At the HSEsol level, vacancy-ordered double perovskite Cs2TeBr6 in Fm-3m shows a cell volume per atom of 35.9 A^3/atom. Experimentally, Cs2TeBr6 (Fm-3m) has a volume of 35.71 Å³/atom (diffraction).
At the revPBE level, Ni2TiAl in Fm-3m, No. 225 shows a cell volume per atom of 13.1 A^3/atom.
According to r²SCAN, Pb2O3 in P21/c, No. 14 has a cell volume per atom of 15.6 A^3/atom. Experimentally, it has a volume of 15.28 Å³/atom (diffraction).
At the r²SCAN level, CuAl2-type FeGe2 shows a cell volume per atom of 14.3 A^3/atom.